Simulation summary

trigonal CoNi2Si6(11-20) slab in #164, 5.7 Å film
functional: DFT-PBE
DOS within ~0.2 eV of E_F: 0.522 states/eV per atom

orthorhombic FeNiB(010) slab in #46, 5.0 Å film
functional: DFT (LDA)
vacuum work function: 3.85 eV

rhombohedral Bi in R-3m
functional: RPBE
remark: doubtful
DOS within ~0.2 eV of E_F: 0.070 states/eV per atom

moncheite (platinum ditelluride)
functional: PBE+D3(BJ)-ATM
calculated band gap: 0.00 eV
experiment: PtTe2 (1T monolayer, P-3m1): band gap = 0.51 eV (monolayer, film, scanning tunneling spectroscopy)

tungsten disulphide (WS2), freestanding sheet
functional: DFT-PBE
valence band maximum below the vacuum level: 5.57 eV

α-germanium monoselenide in #62, freestanding sheet, 1 layer
functional: DFT (LDA)
conduction band minimum below the vacuum level: 3.70 eV
experiment: GeSe (Pnma): electron affinity = 4.27 eV (ionisation energy less the band gap)

alpha-molybdenum trichloride in #12
functional: rVV10
max. atomic spin moment m_s: 1.261 Bohr magnetons

trigonal ordered MoS1.25Se0.75 in #156, neutral missing sulfur atom (site 1 of 5), 36-atom cell
functional: rev-vdW-DF2
average outward displacement of the defect's nearest neighbors: 0.001 Å
largest displacement magnitude among host-lattice atoms: 0.091 Å

rhombohedral ordered Cd0.5Hg0.5S0.5Se0.5(11-20) slab in #160, 8.5 Å film
functional: DFT-PBEsol
valence band maximum below the vacuum level: 5.61 eV

lithium fluoride (LiF), thin (001)-oriented layer, about 10 Å thick, with Ag for the outermost Li
functional: DFT-PBEsol
valence band maximum below the vacuum level: 4.81 eV

orthorhombic CoNi3B2 in #42
functional: PET-OMat-S (machine-learned potential)
formation energy: -0.26 eV/atom

trigonal ordered ScIn0.5Ga0.5O3 in #164
functional: DFT-PBE
remark: doubtful: it includes the strain energy of another functional's geometry
formation energy: -2.48 eV/atom

rhombohedral copper chromium disulfide (CuCrS2) in #160
functional: DFT (LDA)
total magnetic moment per atom: 0.75 Bohr magnetons per atom

tetragonal ordered MgSn0.5Si0.5N2(100) slab in #82, 11.8 Å film
functional: PBE+D3
valence band maximum below the vacuum level: 4.98 eV

molybdenum(IV) sulfide (MoS2), freestanding sheet
functional: DFT-PBE
valence band maximum below the vacuum level: 5.93 eV

rhombohedral CsCd4P3(11-20) slab in #166, 10.9 Å film
functional: PBE+D3(BJ)
remark: doubtful: it includes the strain energy of another functional's geometry
surface formation energy: 0.65 J m⁻²

rhombohedral Pb4SnS2Se3(11-20) slab in #166, 8.6 Å film
functional: DFT-PBE
conduction band minimum below the vacuum level: 3.48 eV

cubic indium(III) nitride(110) slab, 14.1 Å film
functional: BLYP
calculated direct band gap: 0.290 eV
experiment: bulk InN (zincblende, F-43m): band gap = 0.61 eV (direct)

Cs2Te3 in Cc
functional: DFT-PBE
calculated largest gap near E_F: 0.554 eV
calculated energy gap between occupied and unoccupied states: 0.554 eV

NbWSe4 in P-6m2, neutral W-on-Se antisite (next to 3 Nb), 24-atom cell
functional: rVV10
average outward displacement of the defect's nearest neighbors: -0.119 Å
largest displacement magnitude among host-lattice atoms: 0.136 Å

rhombohedral MgSnAs2(11-20) slab in #160, 8.6 Å film
functional: DFT-PBE
surface formation energy: 0.46 J m⁻²

L10 CoPt(101) slab in #123, 13.1 Å film
functional: DFT-PBE
surface formation energy: 1.70 J m⁻²

KBiO3 in R-3
functional: PBEsol+D3
mean atomic volume: 17.3 A^3/atom

magnesia (MgO), thin (0001)-oriented layer, about 11 Å thick
functional: MS2
valence band maximum below the vacuum level: 5.65 eV

orthorhombic barium metatantalate (BaTa2O6) in #55
functional: HSE06@PBE
calculated band gap: 4.72 eV
experiment: BaTa2O6 (orthorhombic): band gap = 4.1 eV

In2AlGaS6 in R3
functional: DFT-PBE
formation energy: -0.63 eV/atom

trigonal Sc2AlRu3 in #164
functional: WC
DOS within ~0.4 eV of E_F: 0.866 states/eV per atom

tetragonal CuAgGa2Se4 in #82
functional: CHGNet 0.3.0 (machine-learned potential)
mean atomic volume: 24.1 A^3/atom

monoclinic SrMgO4 in #14
functional: MACE-MPA-0 (machine-learned potential)
mean atomic volume: 12.5 A^3/atom

cubic cesium hexachlorogermanate (Cs2GeCl6) in #225, (111) surface plane, 11.8 Å film
functional: revPBE
remark: doubtful: it includes the strain energy of another functional's geometry
surface formation energy: 0.00 J m⁻²

In3Sb2As in P21, neutral Sb-on-As antisite, 24-atom cell, from the pure elements
functional: PBE+rVV10L
remark: doubtful: it includes the strain energy of another functional's geometry
energy of formation: 0.21 eV

orthorhombic thallous iodide (TlI) in #63, freestanding sheet, 1 layer
functional: rev-vdW-DF2
conduction band minimum below the vacuum level: 2.66 eV
experiment: TlI (Cmcm): electron affinity = 3 eV (p-type)